At the DFT (PBE) level, Zr6FeAl2 [P-62m, #189] shows a shear modulus of 47.9 GPa and a Young's modulus of 125 GPa. According to HSEsol, ordered K1.5Na0.5S [P2_1/m, #11] has a volume of 26.9 Å³ per atom. According to DFT (r2SCAN), SrIrO4 [P2/c] has a largest atomic moment of 0.86 μB, a magnetisation of 0.00 T and a lead of parallel spins over the best other order of -232 meV per magnetic atom. According to r2SCAN+rVV10, MnOCl (manganese(III) oxychloride) [Pmmn, #59] (remark: the magnetic order is undecided) has a largest atomic moment of 3.36 μB, a magnetisation of 0.97 T, a size of the spin polarisation at Fermi level of 100 % and a lead of parallel spins over the best other order of 4 meV per magnetic atom. According to rev-vdW-DF2, K2PtSe2 [Immm, #71] has a density of 5.36 g/cm³ and an energy above competing phases of -88 meV/atom. According to DFT (PBE), BaAuSn2Ge [I4mm, #107] has a volume of 27.2 Å³ per atom. According to DFT (r2SCAN), GdZrTeI5 [P1] has a formation energy of -1.30 eV per atom. At the DFT (r2SCAN) level, CeCrB4 [Cmmm] shows a largest atomic moment of 1.60 μB, a magnetisation of 0.00 T, a size of the spin polarisation at Fermi level of 0.0 % and a lead of parallel spins over the best other order of -17 meV per magnetic atom. At the DFT (r2SCAN) level, pyrite-type MgSe2 shows a calculated band gap of 2.08 eV. At the hybrid DFT (HSE06) level, LiCu3HfS4 [P-43m, #215] shows a calculated band gap of 3.06 eV. According to r2SCAN+rVV10, ZrPdSb [Pnma, #62] has a width of the middle 80% of the filled Pd d states of 3.48 eV. Measurements on LuF3 (orthorhombic, Pnma) find a formation enthalpy of -1701 kJ/mol, or -4.407 eV/atom. At the BEEF-vdW level, LuF3 (lutetium fluoride) [R-3c, #167] (compare: structure) shows a formation energy in BEEF-vdW of -4.166 eV per atom, a spread of the formation energy over BEEF-vdW's ensemble of 0.240 eV per atom, a spread of the energy above the lower structure in its try's report of 65 meV per atom and a share of the ensemble in which it lies below the lower structure in its try's report of 63 %. At the hybrid DFT (HSE06) level, LuHfNbO6 [Pc, #7] shows a calculated least direct gap of 5.09 eV and a density of 8.55 g/cm³. According to DFT (PBE), Cs2MnCrO4 [I-4, #82] has a volume of 19.0 Å³ per atom. At the r2SCAN+rVV10 level, BaVN2I [C222_1, #20] shows an energy above competing phases of 100 meV/atom. When MgS (Fm-3m) is measured, the volume is 17.61 Å³/atom (diffraction). At the hybrid DFT (HSE06) level, rock-salt magnesium sulfide [Fm-3m, #225] shows a volume of 17.5 Å³ per atom.